Computed values

Q: What does r²SCAN+rVV10 give for Rb2S [#62]?
A: The density is 3.30 g/cm³, the energy above competing phases is -424 meV/atom and the cohesive energy is 2.81 eV/atom.
Experiment gives Rb2S (antifluorite, Fm-3m) a cohesive energy of 189 kcal/mol. Experiment gives Rb2S (cubic, Fm-3m) a density of 2.91 g/cm³ (298 K).

Task: estimate the DFT-HSE06 result for BaZnF4 [#36].
Answer: computed least direct gap 7.16 eV and computed band gap with spin-orbit coupling 7.16 eV

Task: estimate the DFT-HSE06 result for Bi8Se3 [#166].
Answer: computed band gap 0.00 eV

Q: What does DFT-r2SCAN give for the (10-1) surface of ScNb3O9 [P21/m]?
A: The surface energy is 0.53 J/m2.

Task: estimate the DFT-HSE06 result for BaZn2O3 [#71].
Answer: volume 13.3 Å³/atom

Task: estimate the DFT-r2SCAN result for the (010) face of Tm2CdIn5 [#55].
Answer: work function 3.85 eV

Q: What does rev-vdW-DF2 give for 1T-ZrTe2?
A: The volume is 29.8 Å³/atom.

Task: estimate the DFT-r2SCAN result for Sc3InO [#221].
Answer: redness a* less yellowness b* -6.8

Task: estimate the r²SCAN+rVV10, from the Fermi surface result for Ge2AsTe4 [C2/m].
Answer: mean plasma frequency 3.33 eV

Task: estimate the r²SCAN+U result for SrLaMnTaO6 [#7].
Answer: density 6.99 g/cm³ and energy above competing phases -23 meV/atom

Q: What does DFT-r2SCAN give for face-centered cubic Co?
A: The bulk modulus is 212 GPa.
As measured, it has a bulk modulus of 182 GPa (300 K).

Q: What does r²SCAN+rVV10 give for Tl3AsSe3 [#160]?
A: The density is 7.63 g/cm³, the energy above competing phases is -24 meV/atom and the cohesive energy is 2.97 eV/atom.
As measured, it has a density of 7.83 g/cm³.